Simulation summary

crystal  space group  system  method  remark  result  measured
InGaAl2Sb4  P222  +1.12% shear strain between [010] and [100]  r2SCAN  -  density of electronic states g(E) within roughly 0.2 eV on either side of the Fermi level 0.344 states/eV per atom; E_strain 0.345 meV atom⁻¹; shear stress τ 0.371 GPa  -
Pd2Ni7  P-62m, hexagonal  -  BLYP  -  density of electronic states g(E) within roughly 0.2 eV on either side of the Fermi level 1.836 states/eV per atom; spin polarisation near the Fermi level -81.36 %; maximum atom-resolved spin moment 0.746 Bohr magnetons  -
Ag2BaSiS3Se  Cmc21, orthorhombic  -  MACE-MPA-0 (machine-learned potential)  -  maximum zone-centre phonon frequency ω_max of the modelled cell 484.1 cm⁻¹; energy per atom referenced to the Cm atomic arrangement -0.209 meV atom⁻¹  -
C3H5Cl5NNb  Pna21, orthorhombic  -  PET-MAD-S 1.6+D3(BJ) (machine-learned potential)  -  formation energy per atom -0.7 eV per atom  -
L12 PtFe3  Pm-3m, cubic  -  OFR2  -  net magnetization 2.2 μ_B/atom  saturation moment per atom 2.2 μB (Cu3Au (L1_2) type, ordered, extrapolated to 0 K, magnetization)
FePb2AsO6  Fm-3m, cubic  -  r2SCAN  not the ground state  volumetric mass density 9.081 g/cm³; average nearest-neighbor distance 2.051 Å; lattice parameter a 7.769 Å; average distance from the As site to its 6 nearest neighbors 1.854 Å  -
Cu4Ti3  I4/mmm, tetragonal  -  r2SCAN  -  density of electronic states g(E) within roughly 0.2 eV on either side of the Fermi level 0.381 states/eV per atom; spin polarisation near the Fermi level -8.60 %; maximum atom-resolved spin moment 0.397 Bohr magnetons  ordered moment 0.17 μB (single crystal, for Ti, 5 K, single-crystal neutron diffraction)
Sn2BO3Br  P321  on the lattice of Pb2BO3Br  HSE06  -  elastic stiffness c33 30.93 GPa; elastic stiffness c44 8.32 GPa; Poisson's ratio νH in the Hill approximation 0.292; polycrystalline P-wave velocity 3.147 km s⁻¹; polycrystalline transverse sound velocity 1.705 km s⁻¹; Debye temperature (elastic) 204.7 K  -
Al4P3Bi  I-42m  on the lattice of Ga4P3Bi  PET-OMAD-S (machine-learned potential)  -  bulk elastic modulus 74 GPa  -
C30H12O4  P-1, triclinic  -  r2SCAN+rVV10  -  calculated minimum direct energy gap 1.594 eV  C30H12O4 (P-1): optical gap 2.2 eV (film, UV-vis absorption onset)
AlRbS2  Immm, orthorhombic  -  PBEsol  -  mh* (harmonic average over directions) 1.228 m_e; median ħω of optical transitions 6.902 eV  -
LaCuO3  Pm-3m  -  r2SCAN  -  density of electronic states g(E) within roughly 0.2 eV on either side of the Fermi level 0.220 states/eV per atom  -
Zr3HfY4O14  R-3m, rhombohedral  +3% biaxial strain in the (0001) plane  PBEsol  -  mean atomic volume 13 Å3/atom  -
ordered Ti0.5Hf0.5N  R-3m, rhombohedral  at 4 GPa  LAK  -  density of electronic states g(E) within roughly 0.2 eV on either side of the Fermi level 0.382 states/eV per atom; avg. Fermi velocity vF 6.571 10⁵ m/s  -
AlGa2Sb2P  Imm2, orthorhombic  -  r2SCAN  -  mean atomic volume 26 Å3/atom  -
PbSnV6  Pm-3, cubic  -  HSE06  doubtful: the cells may be in different spin or electronic states, so their differences needn't come from the stated change  density of electronic states g(E) within roughly 0.2 eV on either side of the Fermi level 0.743 states/eV per atom  -